Within DFT (r2SCAN), BaZnIn₃ in No. 107 is found to have a lattice constant a of 4.778 Å, a lattice constant c of 12.02 Å, a density of 6.624 g/cm³ and a mean distance to the nearest neighbour of 2.933 Å.
Within DFT-PBEsol, ScCdInO4 in R3m is found to have a lattice constant a of 3.445 Å, a lattice constant c of 27.79 Å, a density of 5.863 g/cm³ and a mean distance to the nearest neighbour of 2.104 Å.
Cu3Au-type HfPt₃ was studied in DFT (r2SCAN), where its lattice constant a equals 4.007 Å, its density equals 19.72 g/cm³, its mean distance to the nearest neighbour equals 2.833 Å and its mean distance from Pt to its 12 nearest neighbours equals 2.833 Å.
tungsten digermanide in No. 139 (under uniaxial strain of -0.5% in the [110] direction) was studied in DFT (r2SCAN), where its lattice constant a equals 3.315 Å, its lattice constant c equals 8.190 Å, its density equals 12.14 g/cm³, its mean distance to the nearest neighbour equals 2.669 Å, its shortest distance from W to its first shell of neighbours equals 2.690 Å and its longest distance from W to its first shell of neighbours equals 2.765 Å. Experimentally, WGe2 (MoSi2 type, I4/mmm) has a = 3.32, c = 8.192 Å (Ge-rich limit of homogeneity range, quenched from 77 kbar synthesis, X-ray powder diffraction). Experimentally, unstrained WGe2 (MoSi2 type, I4/mmm) has a density of 12.1 g/cm³ (X-ray density, Ge-rich limit of homogeneity range, X-ray powder diffraction).
PdSnF6 in R-3 (+0.75% biaxial strain in the (0001) plane) was studied in DFT (r2SCAN) (remark: doubtful: two programs disagree under PBEsol), where its lattice constant a equals 5.314 Å.
Within r2SCAN+D3(BJ), In₃Ga₅Se₅S₃ in No. 156 (pressurized to 1 GPa) is found to have a lattice constant a of 3.770 Å, a lattice constant c of 31.69 Å, a density of 5.041 g/cm³, a mean distance to the nearest neighbour of 2.467 Å, a shortest distance from Ga to its first shell of neighbours of 2.381 Å and a longest distance from Ga to its first shell of neighbours of 2.595 Å.
BeZnTe₂ in No. 115 (under uniaxial strain of -1.6% in the [110] direction) was studied in DFT (r2SCAN), where its lattice constant a equals 4.130 Å, its lattice constant c equals 5.957 Å, its density equals 5.387 g/cm³, its mean distance to the nearest neighbour equals 2.513 Å, its shortest distance from Te to its first shell of neighbours equals 2.477 Å and its longest distance from Te to its first shell of neighbours equals 2.619 Å.
AlZrCN in No. 160 was studied in DFT (r2SCAN), where its lattice constant a equals 3.182 Å, its lattice constant c equals 15.03 Å, its density equals 5.451 g/cm³ and its mean distance to the nearest neighbour equals 2.190 Å.
Y6AlGaSe4 in C2/m (+0.5% biaxial strain in the (001) plane) was studied in DFT (r2SCAN), where its lattice constant a equals 7.119 Å, its lattice constant b equals 12.82 Å, its lattice constant c equals 7.067 Å, its density equals 5.231 g/cm³, its mean distance to the nearest neighbour equals 2.906 Å and its shortest distance from Al to its first shell of neighbours equals 2.936 Å.
ScInN₂ in No. 141 (pressurized to 7.5 GPa) was studied in DFT (r2SCAN), where its lattice constant a equals 4.549 Å, its lattice constant c equals 9.038 Å, its density equals 6.670 g/cm³, its mean distance to the nearest neighbour equals 2.224 Å, its shortest distance from In to its first shell of neighbours equals 2.275 Å and its longest distance from In to its first shell of neighbours equals 2.312 Å.
Within DFT (r2SCAN), scandium sesquiselenide in No. 148 is found to have a lattice constant a of 6.689 Å, a lattice constant c of 19.10 Å, a density of 4.400 g/cm³, a mean distance to the nearest neighbour of 2.678 Å and a shortest distance from Sc to another atom of 2.672 Å. Experimentally, Sc2Se3 (Sc2S3 type, orthorhombic, Fddd) has a density of 4.55 g/cm³ (298 K).
Cd3Zn3S2Te4 in Cm (+1% biaxial strain in the (001) plane) was studied in hybrid DFT (HSE06), where its lattice constant a equals 22.79 Å, its lattice constant b equals 4.357 Å, its lattice constant c equals 7.042 Å, its density equals 5.263 g/cm³, its mean distance to the nearest neighbour equals 2.560 Å and its shortest distance from S to its first shell of neighbours equals 2.380 Å.
Within DFT (r2SCAN), BaCu₂GeSe₄ in No. 23 ((001)-plane biaxial strain: +1.5%) is found to have a lattice constant a of 6.626 Å, a lattice constant b of 7.781 Å, a lattice constant c of 8.261 Å, a density of 5.092 g/cm³, a mean distance to the nearest neighbour of 2.455 Å and a shortest distance from Ge to its first shell of neighbours of 2.388 Å. As measured, unstrained BaCu2GeSe4 (trigonal, P31) has a density of 5.462 g/cm³ (single crystal, from X-ray cell).
Within hybrid DFT (HSE06), In₃AlP₂As₂ in No. 38 (under uniaxial strain of +0.5% in the [001] direction) is found to have a lattice constant a of 4.152 Å, a lattice constant b of 8.333 Å, a lattice constant c of 11.86 Å, a density of 4.723 g/cm³, a mean distance to the nearest neighbour of 2.499 Å and a shortest distance from P to its first shell of neighbours of 2.456 Å.
tetragonal barium dioxide ((110)-plane biaxial strain: -4.5%) was studied in hybrid DFT (HSE06), where its lattice constant a equals 3.783 Å, its lattice constant c equals 6.550 Å, its density equals 6.018 g/cm³, its mean distance to the nearest neighbour equals 1.819 Å, its shortest distance from Ba to its first shell of neighbours equals 2.548 Å and its longest distance from Ba to its first shell of neighbours equals 2.870 Å. In experiments on unstrained BaO2 (I4/mmm), a = 3.811, c = 6.822 Å (diffraction). In experiments on unstrained BaO2 (tetragonal, I4/mmm), the density is 5.43 g/cm³.
Within r2SCAN+D3(BJ), Bi4Se2S in R-3m (at 1.5 GPa) is found to have a lattice constant a of 4.203 Å, a lattice constant c of 39.51 Å, a density of 8.454 g/cm³ and a mean distance to the nearest neighbour of 2.914 Å. Measurements on Bi4Se2S (laitakarite, R-3m) at ambient pressure find a = 4.225, c = 39.93 Å and a density of 8.28 g/cm³.
Within hybrid DFT (HSE06), AgCuCdSiTe₄ in No. 82 is found to have a lattice constant a of 6.258 Å, a lattice constant c of 12.21 Å, a density of 5.711 g/cm³, a mean distance to the nearest neighbour of 2.616 Å, a shortest distance from Te to its first shell of neighbours of 2.537 Å and a longest distance from Te to its first shell of neighbours of 2.870 Å.
PtSeTe in No. 12 was studied in r2SCAN+D3(BJ), where its lattice constant a equals 12.54 Å, its lattice constant b equals 3.891 Å, its lattice constant c equals 6.703 Å, its density equals 9.591 g/cm³, its mean distance to the nearest neighbour equals 2.577 Å and its β of the conventional cell equals 121.7 °.
Mg3Te2S in Cc was studied in DFT (r2SCAN), where its lattice constant a equals 7.576 Å, its lattice constant b equals 13.15 Å, its lattice constant c equals 7.542 Å, its density equals 3.369 g/cm³, its mean distance to the nearest neighbour equals 2.578 Å and its β of the conventional cell equals 109.1 °.
Within DFT (r2SCAN), monoclinic gallium sesquisulfide ((001)-plane biaxial strain: +1.2%) is found to have a lattice constant a of 11.39 Å, a lattice constant b of 6.535 Å, a lattice constant c of 7.056 Å, a density of 3.492 g/cm³, a longest distance from Ga to its first shell of neighbours of 2.343 Å and a strain normal to the (001) plane of -0.412 %. In experiments on Ga2S3 (Cc), a = 11.121, b = 6.409, c = 7.012 Å (powder, synchrotron X-ray diffraction, on the paper's own axes). In experiments on unstrained Ga2S3 (Cc), the density is 3.65 g/cm³ (298 K).
Within DFT (r2SCAN), In₃Al₂GaSb₆ in No. 157 ((0001)-plane biaxial strain: +0.75%) is found to have a lattice constant a of 7.815 Å, a lattice constant c of 7.374 Å, a density of 5.103 g/cm³, a mean distance to the nearest neighbour of 2.719 Å, a shortest distance from Al to its first shell of neighbours of 2.679 Å and a longest distance from Al to its first shell of neighbours of 2.737 Å.
Within DFT (r2SCAN), CrB-type nickel monoboride (under uniaxial strain of -4.5% in the [010] direction) is found to have a lattice constant a of 2.980 Å, a lattice constant b of 6.978 Å, a lattice constant c of 2.993 Å, a density of 7.418 g/cm³, a mean distance to the nearest neighbour of 1.883 Å and a shortest distance from B to its first shell of neighbours of 1.767 Å. As measured, NiB (Cmcm) has a = 2.925, b = 7.396, c = 2.966 Å (diffraction, on the paper's own axes). As measured, unstrained NiB (orthorhombic, Cmcm) has a density of 7.17 g/cm³ (theoretical density from lattice).
KNa2POS3 in Cm (+3% biaxial strain in the (001) plane) was studied in DFT (r2SCAN), where its lattice constant a equals 7.981 Å, its lattice constant b equals 9.843 Å, its lattice constant c equals 5.676 Å, its density equals 2.160 g/cm³, its mean distance to the nearest neighbour equals 2.129 Å and its shortest distance from O to its first shell of neighbours equals 1.532 Å.
CdHg₂ZnTe₄ in No. 115 ((110)-plane biaxial strain: +1%) was studied in hybrid DFT (HSE06), where its lattice constant a equals 4.557 Å, its lattice constant c equals 13.07 Å, its density equals 6.667 g/cm³, its mean distance to the nearest neighbour equals 2.787 Å, its shortest distance from Zn to its first shell of neighbours equals 2.703 Å and its longest distance from Zn to its first shell of neighbours equals 2.703 Å.
Within DFT (r2SCAN), BaHN in No. 63 is found to have a lattice constant a of 5.613 Å, a lattice constant b of 6.575 Å, a lattice constant c of 5.922 Å, a density of 4.629 g/cm³, a mean distance to the nearest neighbour of 1.538 Å and a mean distance from Ba to its 10 nearest neighbours of 2.916 Å.
HgZn₂S₂Se in No. 44 was studied in hybrid DFT (HSE06), where its lattice constant a equals 3.979 Å, its lattice constant b equals 12.07 Å, its lattice constant c equals 5.686 Å, its density equals 5.768 g/cm³, its mean distance to the nearest neighbour equals 2.404 Å and its mean distance from Hg to its 4 nearest neighbours equals 2.600 Å.
Within r2SCAN+D3(BJ), HfSnS₂Se₂ in No. 8 (under uniaxial strain of -4.5% in the [001] direction) is found to have a lattice constant a of 13.60 Å, a lattice constant b of 3.754 Å, a lattice constant c of 6.224 Å, a density of 5.989 g/cm³, a mean distance to the nearest neighbour of 2.569 Å and a longest distance from Sn to its first shell of neighbours of 2.657 Å.
Ba3HfZr2O9 in P-3m1 was studied in hybrid DFT (HSE06), where its lattice constant a equals 5.920 Å, its lattice constant c equals 7.251 Å, its density equals 6.918 g/cm³ and its mean distance to the nearest neighbour equals 2.265 Å.
SrNiCuSi in No. 187 was studied in DFT (r2SCAN), where its lattice constant a equals 4.067 Å, its lattice constant c equals 10.54 Å, its density equals 5.234 g/cm³ and its mean distance to the nearest neighbour equals 2.522 Å.
Within DFT-PBEsol, MnMoCo₂ in No. 123 is found to have a lattice constant a of 2.514 Å, a lattice constant c of 3.590 Å, a density of 9.833 g/cm³, a mean distance to the nearest neighbour of 2.514 Å, a mean distance from Mo to its 12 nearest neighbours of 2.522 Å and a mean distance from Mn to its 12 nearest neighbours of 2.522 Å.
Within DFT (r2SCAN), ScNbMoGa in No. 35 is found to have a lattice constant a of 4.727 Å, a lattice constant b of 4.734 Å, a lattice constant c of 6.288 Å, a density of 7.163 g/cm³, a mean distance to the nearest neighbour of 2.793 Å and a mean distance from Sc to its 14 nearest neighbours of 3.064 Å.
Within DFT (r2SCAN), LuScSe₂O₆F₂ in No. 6 is found to have a lattice constant a of 4.206 Å, a lattice constant b of 6.774 Å, a lattice constant c of 6.400 Å, a density of 4.674 g/cm³, a mean distance to the nearest neighbour of 1.828 Å and a β of the conventional cell of 94.11 °.